Simulation summary

CrMnFe4As2 (space group Amm2) was studied in r2SCAN, where its maximum local moment m$_{max}$ equals 3.77 μB, its μ$_{0M}$ equals 0.00 T, its Fermi-level spin polarization magnitude equals 0.0 % and its energy by which FM order is favored over the best competing order equals -69.4 meV per magnetic atom.
the rubidium lithium gadolinium oxide RbLiGd$_{2}$O$_{4}$ (space group Cmcm) was studied in PBE, where its maximum local moment m$_{max}$ equals 6.78 μB, its μ$_{0M}$ equals 0.00 T and its energy by which FM order is favored over the best competing order equals -7 meV per magnetic atom.
Within r2SCAN+U, the cesium nickel oxide Cs$_{2}$NiO$_{3}$ (space group C2/m) is found to have a maximum local moment m$_{max}$ of 1.93 μB, a μ$_{0M}$ of 0.00 T and an energy by which FM order is favored over the best competing order of -3 meV per magnetic atom.
LiFeSi$_{2}$O$_{6}$ pyroxene (space group P2$_{1}$/c) was studied in r2SCAN+U, where its maximum local moment m$_{max}$ equals 3.98 μB, its μ$_{0M}$ equals 0.00 T and its energy by which FM order is favored over the best competing order equals -7 meV per magnetic atom.
Within r2SCAN+U, the chromium osmium oxide CrOsO$_{4}$ (space group P2/c) is found to have a maximum local moment m$_{max}$ of 2.30 μB and a μ$_{0M}$ of 0.00 T.
the ruthenium molybdenum fluoride RuMoF$_{6}$ (space group R$\bar{3}$) was studied in r2SCAN+rVV10, where its maximum local moment m$_{max}$ equals 1.57 μB, its μ$_{0M}$ equals 0.23 T and its energy by which FM order is favored over the best competing order equals 28 meV per magnetic atom.
Within r2SCAN+U, Mg3CoO4 (space group I4/mmm) is found to have a maximum local moment m$_{max}$ of 2.58 μB, a μ$_{0M}$ of 0.00 T and an energy by which FM order is favored over the best competing order of -66 meV per magnetic atom.
the lithium nickel fluoride Li$_{5}$Ni$_{2}$F$_{12}$ (space group P1) was studied in r2SCAN+U (remark: the magnetic order is undecided), where its maximum local moment m$_{max}$ equals 0.92 μB, its μ$_{0M}$ equals 0.06 T and its energy by which FM order is favored over the best competing order equals 0.0 meV per magnetic atom.
Within PBE, Cs2CoMn2Se4 (space group C222) is found to have a maximum local moment m$_{max}$ of 3.88 μB and a μ$_{0M}$ of 0.00 T.
NaMn2FeO6 (space group Pmc21) was studied in r2SCAN, where its maximum local moment m$_{max}$ equals 3.85 μB, its μ$_{0M}$ equals 0.00 T and its energy by which FM order is favored over the best competing order equals -72 meV per magnetic atom.
As measured, Mn5O8 (C2/m) has an ordered moment of 3.8 μB (for Mn, 9 K, neutron powder diffraction). Within r2SCAN, the manganese oxide Mn$_{5}$O$_{8}$ (space group R$\bar{3}$m) is found to have a maximum local moment m$_{max}$ of 3.99 μB, a μ$_{0M}$ of 0.09 T and an energy by which FM order is favored over the best competing order of -33 meV per magnetic atom.
CuSi$_{2}$O$_{5}$ (space group Imma) was studied in r2SCAN (remark: the magnetic order is undecided), where its maximum local moment m$_{max}$ equals 0.71 μB, its μ$_{0M}$ equals 0.07 T and its energy by which FM order is favored over the best competing order equals 0.0 meV per magnetic atom.